{"formula": "BaSi2", "sg": "#191", "xc": "DFT (r2SCAN)", "density of states within about 0.2 eV of the Fermi level [states/eV per atom]": 0.582}
{"formula": "Sn2RbCsBr6", "sg": "#123", "case": "(100) biaxial strain, ε = +3%", "xc": "DFT-PBE", "remark": "doubtful", "energy relative to the unstrained cell [meV/atom]": 9.673}
{"formula": "AlGaN2", "sg": "#156", "case": "(0001) biaxial strain, ε = -2.4%", "xc": "DFT-PBE", "calculated band gap [eV]": 2.78}
{"formula": "rutile MoO2", "xc": "DFT-PBEsol", "net moment [μB/atom]": 0.62}
{"formula": "α-Cs3Sb2Cl9", "sg": "P321", "case": "-2.25% biaxial strain in the (11-20) plane", "xc": "DFT-PBE", "hole mass (harmonic mean over directions) [m_e]": 0.908, "energy relative to the unstrained cell [meV/atom]": 2.301, "mean in-plane stress, positive in tension [GPa]": -0.396}
{"formula": "Bi4KO6I", "sg": "#191", "xc": "DFT (r2SCAN)", "lowest optical phonon at the zone centre (negative if imaginary) [cm⁻¹]": -63.39}
{"formula": "KScTi2O6", "sg": "Amm2", "case": "on the lattice of KScZr2O6", "xc": "LAK", "calculated band gap [eV]": 2.73}
{"formula": "Hg3SeTe2", "sg": "#164", "xc": "optB88-vdW", "remark": "doubtful", "density of states within about 0.2 eV of the Fermi level [states/eV per atom]": 0.510}
{"formula": "TiZrO4", "sg": "#115", "case": "under an applied pressure of 5 GPa", "xc": "rigid-ion Morse (force field)", "remark": "without LO-TO splitting", "top optical phonon [cm-1]": 931, "expt.": "TiZrO4 (alloy, Pbcn) at ambient pressure: highest zone-centre phonon 799 cm⁻¹ (Raman spectroscopy)"}
{"formula": "SnCsCl2Br perovskite", "sg": "#123", "xc": "SCAN", "volume [Å³/atom]": 36.1}
{"formula": "Si2Bi2O", "sg": "#139", "case": "under an applied pressure of 1 GPa", "xc": "DFT-PBE", "change in volume [%]": -2.510}
{"formula": "TiC", "sg": "#186", "xc": "PBE0", "calculated smallest direct gap [eV]": 1.649}
{"formula": "MoSSe", "case": "sheet", "xc": "DFT-PBE", "remark": "doubtful", "ionization energy [eV]": 6.03}
{"formula": "ReMo2TiS8", "sg": "#44", "case": "under uniaxial strain of +0.5% in the [100] direction", "xc": "PBE+D3(BJ)", "density of states within about 0.4 eV of the Fermi level [states/eV per atom]": 0.186, "energy relative to the unstrained cell [meV/atom]": 0.217, "uniaxial stress, positive in tension [GPa]": 1.010}
{"formula": "RuZrSr2O6", "sg": "#123", "xc": "SevenNet-0 (machine-learned potential)", "volume [Å³/atom]": 13.7}
{"formula": "cubic SnK2Br6", "sg": "#225", "xc": "PW91", "calculated smallest direct gap [eV]": 1.100}